Calculated properties

- AgBaBi (P6₃/mmc), neutral point defect Hᵢ, periodic cell with 24 atoms: WC (remark: doubtful) net spin magnetic moment per cell 0.000 μB, highest spin moment of any atom 0.000 μB
- Al₂CoRu (P4/mmm), neutral point defect Al_{Co}, periodic cell with 32 atoms: r²SCAN average outward movement of the atoms coordinating the defect site 0.102 angstrom, largest displacement of a host atom 0.123 angstrom
- GaAl2N3 (P3m1), Sn substituting for Al (site 2 of 2), 1 in 8: mBJ (remark: doubtful) net spin magnetic moment per cell 0.000 μB, highest spin moment of any atom 0.000 μB
- Ga₂NP (R3m), (112̄0) surface, 7.1 Å thick: GGA-PBE mean nearest-neighbour distance 2.030 angstrom, distance between the top and bottom atomic planes of the slab 6.390 angstrom, shortest interatomic distance 1.894 angstrom
- Li₂NbO₆Ta (R3), point defect W_{Ta}, substitution level 1/4: revPBE (remark: doubtful: it includes the strain energy of another functional's geometry) ΔE_sub 3.20 eV
- N₈Si₅Zr (I4̄), neutral point defect V_{Si} (site 1 of 2), relative to the pure elements, supercell of 28 atoms: TPSS (remark: doubtful: it includes the strain energy of another functional's geometry) energy of formation 7.38 eV
- CdLi₂Sn (Fm3̄m): GGA-PBEsol (remark: doubtful) near-Fermi-level density of states (DOS, window half-width ≈ 0.4 eV) 0.247 states/eV per atom
- wurtzite AlN (P63mc), (10-10) surface, 10.8 Å film: GGA-PBE surface formation energy 2.12 J/m²
- 2H-LiNbS₂ (P6₃/mmc), (112̄0) surface, 8.3 Å thick: GGA-PBEsol CBM depth below vacuum 4.06 eV
- Mo₄SSe₃Te₄, nanosheet: GGA-PBE mean nearest-neighbour distance 2.568 angstrom, thickness t measured between outermost atomic centres 3.539 angstrom, lattice constant a 6.835 angstrom, mean separation ⟨d⟩ between sulfur and its 3 closest neighbors 2.427 angstrom, mean separation ⟨d⟩ between selenium and its 3 closest neighbors 2.563 angstrom
- CoFePd (I4mm): GGA-PBE near-Fermi-level density of states (DOS, window half-width ≈ 0.2 eV) 0.832 states/eV per atom, mean magnitude of the group velocity on the Fermi surface 3.037 10⁵ m/s, spin polarisation in the vicinity of the Fermi level -65.59 %, highest spin moment of any atom 2.885 μB
- AlGaPSb (Cm), neutral point defect V_{Sb}, -1.5% biaxial strain in the (101̄0) plane of the ordered structure, 36-atom supercell: LDA theoretical energy gap between occupied and unoccupied states 0.000 eV
- ordered Mg₀.₅Zn₀.₅O (P4/mmm): HSE06@PBE theoretical electronic band gap 3.49 eV [experimental value: Mg0.5Zn0.5O (alloy): band gap = 4.5 eV (film, metastable solid solution)]
- tantalum pentoxide (Cmmm), point defect N_{O} (site 3 of 3), 10% N doping: GGA-PBE theoretical largest spacing between adjacent energy levels near the Fermi level 1.145 eV, theoretical energy gap between occupied and unoccupied states 1.083 eV [experimental value: undoped Ta2O5 (Amm2): band gap = 4.0 eV (powder, diffuse reflectance)]
- ordered Ga₀.₂Al₀.₈Sb (R3m), neutral point defect V_{Ga}, periodic cell with 40 atoms: LDA theoretical largest spacing between adjacent energy levels near the Fermi level 0.567 eV, theoretical energy gap between occupied and unoccupied states 0.000 eV [experimental value: Ga0.2Al0.8Sb (alloy, F-43m): band gap = 1.49 eV (300 K, cast ingot, p-type 8.6e17 to 2.8e18 cm-3, optical)]
- Cu₂LaSn₂ (P4/nmm), (100) surface, 4.5 Å thick: GGA-PBEsol mean nearest-neighbour distance 2.678 angstrom, distance between the top and bottom atomic planes of the slab 3.074 angstrom, shortest interatomic distance 2.606 angstrom
- 1T-titanium diselenide (P3̄m1), nanosheet, 3-layer slab: optB88-vdW near-Fermi-level density of states (DOS, window half-width ≈ 0.2 eV) 0.264 states/eV per atom
- CdH₂SnSr (P3m1), (112̄0) surface, 7.1 Å thick: PET-OMat-S (machine-learned potential) surface formation energy 0.40 J/m²
- Br₂HfN₂Ti (Pmm2): PBE+D3(BJ) (remark: doubtful) average high-frequency dielectric constant 7.328, direction-averaged n(0) 2.707
- BaTe₆Zr (Amm2): vdW-DF-cx (remark: doubtful: it includes the strain energy of another functional's geometry) formation energy -0.72 eV per atom
- AsGa₂I (Cm): r2SCAN+D3(BJ) atomic volume 28.6 A^3/atom
- Ga₂NbSb₂Sc (Pm): GGA-PBEsol atomic volume 19.4 A^3/atom
- TaNbTc2, (110) film, about 9 Å thick: GGA-PBE work function φ 4.55 eV
- hcp Rh (P63/mmc), (10-11) surface, 10.4 Å film: LDA near-Fermi-level density of states (DOS, window half-width ≈ 0.2 eV) 1.810 states/eV per atom
- CrB-type nickel monoboride: GGA-PBE lattice constant a 2.948 angstrom, unit-cell parameter b 7.362 angstrom, cell parameter along the c axis 2.982 angstrom, ρ_calc 7.132 g cm⁻³, mean nearest-neighbour distance 1.947 angstrom, shortest interatomic distance 1.787 angstrom [experimental value: a = 2.93 Å (oC8, on the paper's own axes), density = 7.13 g/cm³ (CrB type)]
- rubidium hexafluoroantimonate (R3̄), (112̄0) surface, 7.7 Å thick: HSEsol theoretical electronic band gap 7.73 eV
- AgP2 (P21/c), (001) surface, 10.7 Å film: GGA-PBE ionization potential 5.14 eV
- Mo₃SSe₅ (Cm), nanosheet, 2-layer slab: PBE+D3(BJ) (remark: doubtful) CBM depth below vacuum 3.73 eV
- AlIn₂P₃ (Imm2), (010) surface, 12.2 Å thick: GGA-PBEsol mean nearest-neighbour distance 2.423 angstrom, distance between the top and bottom atomic planes of the slab 10.40 angstrom, shortest interatomic distance 2.363 angstrom
- Ge₂MnNi₂ (Cmcm): GGA-PBE lattice constant a 4.098 angstrom, unit-cell parameter b 6.975 angstrom, cell parameter along the c axis 9.925 angstrom, ρ_calc 7.436 g cm⁻³, mean nearest-neighbour distance 2.398 angstrom, shortest interatomic distance 2.335 angstrom
- gallium tantalate (I4₁/amd), (110) surface, 9.1 Å thick: PW91 CBM depth below vacuum 4.21 eV
- AlGaS₃ (C2/m), (001) surface, 6.8 Å thick: PBE+D3 ionization potential 6.65 eV